Computed values

* ZrTiSi2 [Pmn21], (100) surface, 5.6 Å film: PBE work function 3.86 eV
* IrO2 [P42/mnm], (0 0 1)-oriented surface, thickness t = 7.9 Å: WC work function 5.08 eV
* MnP-type IrSi [Pnma], (001) surface, 9.4 Å film: PBEsol work function 4.81 eV [experimental value: IrSi (Pnma): work function 5.08 eV (photoemission in UHV)]
* 2H-Ag, (11-20)-oriented surface, thickness t = 4.4 Å: PBE work function 4.26 eV [experimental value: Ag (Fm-3m): work function 4.52 eV]
* LuBa2Cu3O6 [P4/mmm], (101) surface, 7.2 Å film: r2SCAN work function 3.27 eV
* Ti2HfCN2 [Immm], (001) surface, 13.9 Å film: PBE work function 3.21 eV
* YAl2Si2 [P-3m1], (11-20)-oriented surface, thickness t = 8.4 Å: WC work function 4.02 eV
* Ti2Mo3 [C2/m], (1 0 0)-oriented surface, thickness t = 19.0 Å: RPBE work function 2.68 eV
* TaW [Cmmm], (0 1 0)-oriented surface, thickness t = 11.6 Å: r2SCAN work function 4.88 eV
* HfN [P63/mmc], (10-10)-oriented surface, thickness t = 8.2 Å: PBEsol work function 3.79 eV [experimental value: HfN (Fm-3m): work function 3.7 eV]
* Nb4AlTe8 [F-43m], (0 0 1)-oriented surface, thickness t = 16.9 Å: PBE work function 4.78 eV
* Au3In [Pmmn], (100) surface, 4.7 Å film: PBEsol work function 4.72 eV
* trigonal Te [P3121], (0001)-oriented surface, thickness t = 9.9 Å: HSE06 work function 4.66 eV [experimental value: Te (A8, P3121): work function 4.76 eV (photoelectric)]
* LiAg [R-3m], (10-10)-oriented surface, thickness t = 6.8 Å: PBE work function 3.30 eV
* NbSiC2 [P63mc], (10-10)-oriented surface, thickness t = 13.8 Å: PBEsol work function 4.63 eV
* CoNiSi4 [R-3m], (11-20)-oriented surface, thickness t = 3.8 Å: PBE work function 4.44 eV